Compound  Space group  Case  experimental value  Method  Calculated minimum vertical band gap [eV]
Al5P4As  I-4, #82  +2.4% uniaxial strain along [001], other dimensions held  -  HSE06@PBE  2.601
LiAuI4  P21/c  +1% biaxial strain in the (001) plane  -  LAK  0.870
Al3Se2S  -  isolated sheet  -  PBEsol  1.881
Ba4HfO6  R-3c, #167  +0.5% uniaxial strain along [0001]  -  PBE  3.065
SnGeSi2O8  Pm, #6  -  -  PBEsol  2.279
ScGe2SbTe5  P3m1, #156  -  -  HSEsol  0.694
B3 AgCl  -  +1% uniaxial strain along [110]  unstrained AgCl (Fm-3m): smallest direct gap 5.1 eV (roughly, at an unstated temperature, from the absorption edge)  GW (G₀W₀@PBE)  2.802
Cd3ZnSeTe3  R3m, #160  at 0.5 GPa  -  SCAN  0.695
GeSi3O8  P2/m, #10  +1% biaxial strain in the (001) plane  -  WC  3.291
AlGa3N4  P3m1, #156  -  AlGa3N4 (alloy, P63mc): band gap 3.95 eV (film, 106 nm, 300 K, spectroscopic ellipsometry)  PBE0  4.283
Pb3SeO6  P21/m, #11  on the lattice of Pb3SO6  -  PBE0@PBE  4.200
InGaScAlO6  R3, #146  +0.5% uniaxial strain along [0001]  -  LDA  2.994